Cd2Zn2S3Se (P3m1) by DFT-PBEsol -> calculated widest gap near the Fermi level 1.087 eV, calculated gap between filled and empty levels 1.087 eV
In₂AlGaO₆ (R3, No. 146) by DFT-PBE -> calculated widest gap near the Fermi level 1.954 eV, calculated gap between filled and empty levels 1.954 eV
HfZrO₃S (Pmm2, No. 25) by DFT-PBE -> calculated widest gap near the Fermi level 2.084 eV, calculated gap between filled and empty levels 2.084 eV
CuBS2 (I-42d), under +0.5% of biaxial strain in the (001) plane (on the ordered crystal's own axes) by DFT-PBE -> calculated widest gap near the Fermi level 1.713 eV, calculated gap between filled and empty levels 1.713 eV; vs observed: CuBS2 (I-42d): optical gap = 3.61 eV (at an unstated temperature, by diffuse reflectance, on a powder)
Sb₄SSe₃I₄ (Pm, No. 6) by HSE06@PBE -> calculated widest gap near the Fermi level 1.931 eV, calculated gap between filled and empty levels 1.931 eV
moissanite-6H (SiC), nitrogen dopant on a carbon site (N_C) (site 2 of 3), 16.7% N substitution by DFT-PBE -> calculated widest gap near the Fermi level 0.971 eV, calculated gap between filled and empty levels 0.000 eV; vs observed: undoped SiC (6H, P63mc): band gap = 3.0 eV (298 K)
Zn₃CdTe₂Se₂ (Cmm2, No. 35), gallium dopant on a cadmium site (Ga_Cd), 1/4 substitution by DFT-PBEsol -> calculated widest gap near the Fermi level 0.527 eV, calculated gap between filled and empty levels 0.000 eV
ZnPS₃ (C2/m, No. 12) by PBE+D3(BJ) -> calculated widest gap near the Fermi level 2.030 eV, calculated gap between filled and empty levels 2.030 eV; vs observed: optical gap = 3.4 eV